Simulation summary

compound; space group; case; experimental value; functional; remark; result
NbAg3; Pm-3m, cubic; lattice fixed to that of VAg3; -; GGA-PBE; -; minimum optical phonon frequency ω_min at the Γ point (imaginary modes negative) 74.64 cm⁻¹
Nb2CN; R-3m, rhombohedral; +1.6% strain applied along the [0001] axis; -; WC; -; calculated band gap 0.00 eV
MgS; F-43m; -; MgS (Fm-3m): volume = 17.61 Å³/atom (diffraction); MACE-MPA-0 (machine-learned potential); -; atomic volume 23.2 Å^3/atom
2H-SnS2; P-3m1; +1% biaxial strain in the (0001) plane; unstrained SnS2 (P-3m1): band gap = 2.28 eV (single crystal, 300 K, indirect, XPS and IPES); PBEsol+D3; -; calculated band gap 0.97 eV
HfTiO4; F-43m; -; HfTiO4 (orthorhombic, Pbcn): optical gap = 3.42 eV (film, annealed, indirect allowed transition, XPS Hf:Ti 0.38:0.62, optical absorption); GW (G₀W₀@PBE); -; calculated band gap 6.26 eV
Pt2MnSe3; P-3m1, trigonal; -; -; DFT-LDA; -; atomic volume 18.5 Å^3/atom
Ta4Nb4SiCN4; C222, orthorhombic; under biaxial strain of -3% in the (001) plane; -; GGA-PBEsol; -; "d_max from C to its first coordination shell 2.154 angstrom; (001) out-of-plane strain 2.609 %"
SnSSe; -; sheet; -; PBE+D3(BJ); doubtful; ionization potential (IP) 5.96 eV
InAlO3; R3m, rhombohedral; ε_biax = -2.25% in the (10-10) plane, all other strains zero; -; GGA-PBE; without LO-TO splitting; highest optical phonon frequency at Γ 680 cm⁻¹
WTiSe4; -; sheet; -; optB88-vdW; -; minimum optical phonon frequency ω_min at the Γ point (imaginary modes negative) 91.32 cm⁻¹
Zn2HgSTe2; P3m1, trigonal; -; -; GGA-PBE; -; "Hill shear modulus 16.72 GPa; VRH-averaged elastic modulus E 44.43 GPa; elastic stiffness coefficient c11 64.84 GPa; elastic stiffness coefficient c12 32.03 GPa; elastic stiffness coefficient c13 28.23 GPa; elastic stiffness coefficient c33 84.69 GPa"
BaS2; C2/c, monoclinic; under +6.75% shear between [100] and [010]; BaS2 (C2/c): band gap = 2.72 eV (nanostructure, diffuse reflectance); GGA-PBE; -; calculated band gap 1.43 eV
Mg3ZnO4; R-3m; -2.25% biaxial strain in the (10-10) plane; -; GGA-PBEsol; -; calculated band gap 3.47 eV
LaTaN2F2; Cmc21, orthorhombic; -; -; HSE06@PBE; -; calculated min. direct gap 4.239 eV
WC-type NbN; -; -; "a = 2.95 Å (WC type, Nb-rich limit of homogeneity range); NbN (phase not stated): density = 8.4 g/cm³ (298 K)"; GGA-PBE; -; "mass density 8.111 g/cm3; nearest-neighbor distance averaged over all atoms 2.236 angstrom; lattice parameter a 2.961 angstrom; lattice parameter c 2.882 angstrom; closest interatomic contact involving niobium 2.236 angstrom"
ScMg2; I41/amd, tetragonal; -; -; revPBE; -; DOS within ~0.4 eV of EF 0.862 states/eV per atom